Simulation summary

DFT-HSE06 predicts that As₄GeK₄Si in I222 has a calculated lowest direct bandgap of 1.841 eV.
evGW0@PBEsol gives NaSSeY in Cmm2 (in the unit cell of YAgSSe) a calculated lowest direct bandgap of 3.389 eV.
DFT-HSE06 gives AsCs₂SbSr₂ in P4mm a calculated lowest direct bandgap of 1.841 eV.
DFT-HSE06 predicts that Ca₂H₂Se in I4/mmm has a calculated lowest direct bandgap of 3.264 eV.
DFT (LDA) predicts that wolframite-type MgMoO₄ in P2/c has a calculated lowest direct bandgap of 2.572 eV. Experimentally, MgMoO4 (C2/m) has a band gap of 4.97 eV (single crystal, optical absorption edge).
M08-SO predicts that Al₂Ga₂InSb₅ in I4̄m2 has a calculated lowest direct bandgap of 2.072 eV.
DFT-HSE06 gives GaAl2BSb4 in Pmm2 a calculated lowest direct bandgap of 0.776 eV.
sX-LDA gives F₂OSe in P2₁/m a calculated lowest direct bandgap of 5.471 eV.
r2SCAN+rVV10 gives SnTe2 in P21/c a calculated lowest direct bandgap of 0.799 eV.
DFT (LDA) gives wolframite-type O₄ScTa a calculated lowest direct bandgap of 4.042 eV.
DFT-HSE06 gives emplectite BiCuS₂ (external pressure of 3 GPa) a calculated lowest direct bandgap of 1.524 eV. Experiment gives BiCuS2 (Pnma) at ambient pressure a band gap of 1.65 eV.
B3PW91 predicts that MgHg3S2Te2 in R3m (-1% biaxial strain in the (0001) plane) has a calculated lowest direct bandgap of 0.186 eV.
PBEsol0 predicts that tetragonal BaO₂ in I4/mmm ([001], [110] shear strain component = +3.6%) has a calculated lowest direct bandgap of 4.439 eV.
HISS gives ilmenite-type O₃SiZn in R3̄ (external pressure of 5 GPa) a calculated lowest direct bandgap of 7.684 eV.
mTASK gives Cd₃MgS₃Se in P3m1 (external pressure of 3 GPa) a calculated lowest direct bandgap of 2.989 eV.
PBEsol+D3(BJ) predicts that RbSeTl in F4̄3m (in the unit cell of CsRbSe) has a calculated lowest direct bandgap of 1.652 eV.